First-principles data

formula; symmetry; system; theory; remark; result; experiment
Be2SiO4; P2_1/c; -; r2SCAN; -; mean atomic volume 8.9 Å^3/atom; Be2SiO4 (R-3): volume = 8.85 Å³/atom (diffraction)
Rb2GeCl6; Fm-3m; -; vdW-DF-cx; -; "ρ 3.12 g/cm³; ΔE vs. competing phases -53 meV per atom"; -
Rh/Ru/Ir(111) at −0.2% strain, 50 °C; -; -; RPBE; -; "d-band centre position Ed -1.79 eV; lowest exchange energy Eex with the second layer 0.44 eV; adsorption energy per adsorbed CO -1.49 eV"; -
RbAlSi; P4/nmm; -; PBE; -; heat of formation -0.06 eV per atom; -
LaFeH7; R3m; -; r2SCAN; -; heat of formation -0.33 eV per atom; -
Lu4Pd3; I4/mmm; -; r2SCAN; -; "ρ 11.23 g/cm³; ΔE vs. competing phases 40 meV per atom; cohesive energy 5.02 eV per atom; D(EF) 0.67 per eV per atom"; -
Mg2ThN2; P-3m1; -; r2SCAN; -; "ρ 7.36 g/cm³; ΔE vs. competing phases 272 meV per atom; cohesive energy 4.68 eV per atom; D(EF) 0.23 per eV per atom"; -
(10-13) Sr3SbBO3 surface; P6_3/mmc; -; r2SCAN+rVV10; may be polar; surface energy per unit area 1.19 J/m²; -
CaLaAgSi2; Cmcm; -; r2SCAN; -; magnetic moment per atom 0.00 μB/atom; -
CePdSi3; I4mm; -; r2SCAN; -; magnetic moment per atom 0.18 μB/atom; -
KPd5Pb3; P4/mmm; -; r2SCAN; -; mean atomic volume 22.8 Å^3/atom; -
Mg2Pt; I4/mmm; -; r2SCAN; -; "ρ 7.80 g/cm³; ΔE vs. competing phases 86 meV per atom; cohesive energy 3.69 eV per atom; D(EF) 0.32 per eV per atom"; -
Si2As2S; Cc; -; r2SCAN+rVV10; -; magnetic moment per atom 0.00 μB/atom; -
Mg3MoO6; R3; -; HSE06; -; calculated Eg^dir 4.02 eV; -
Ag3Pd/Ag(111) slab strained by −1% and held at 200 °C; -; -; RPBE energies in a Boltzmann average over cells with 0 to 3 CO; -; CO surface coverage 0.004 ML; -
PbSnO2; P4mm; -; r2SCAN+rVV10; -; mean atomic volume 18.4 Å^3/atom; -
PdBi2; P-3m1; -; r2SCAN; -; mean atomic volume 27.6 Å^3/atom; PdBi2 (I4/mmm): volume = 24.46 Å³/atom (diffraction)
La2Ir2Al; Cmce; (010) surface; RPBE; -; "activation barrier Ea for dissociating gaseous N2 on the surface, calculated with the RPBE functional 0.52 eV; activation barrier Ea for N2(ads) dissociation calculated with the RPBE functional 1.23 eV; ETS for N2 dissociation in RPBE 0.52 eV; RPBE molecular adsorption energy of N2 -0.71 eV; RPBE energy of N2 fragments coadsorbed on neighboring sites -1.42 eV"; -
La2LuScO6; R3; -; r2SCAN; -; "shear modulus 49 GPa; Young modulus 131 GPa"; -
LiIn(CO3)2; R-3; -; r2SCAN; -; magnetic moment per atom 0.00 μB/atom; -
(0001) Ba2La4Rh11 surface; P-3m1; -; PBE; -; surface energy per unit area 0.21 J/m²; -
WSe2, doped with 10^20.7 cm⁻³ Nb, grown at 1100 °C with anion share 0.65; -; -; r2SCAN; -; "log₁₀(p/cm⁻³) 20.70; acceptor level measured from the valence-band edge 0.0823 eV; log10 of the solid solubility limit in atoms/cm³ 21.08; thermodynamic supersaturation -0.265 eV"; -
alpha-Sc; -; treated as non-magnetic; PBE; -; "ρ 3.03 g/cm³; cohesive energy 4.12 eV per atom; D(EF) 2.09 per eV per atom"; "Sc (P63/mmc): cohesive energy = 378 kJ/mol (heat of sublimation); Sc (α, P63/mmc): density = 2.99 g/cm³ (293 K)"
Th2RuPtSb4; P-4m2; -; r2SCAN; the magnetic order is undecided; magnetic moment per atom 0.18 μB/atom; -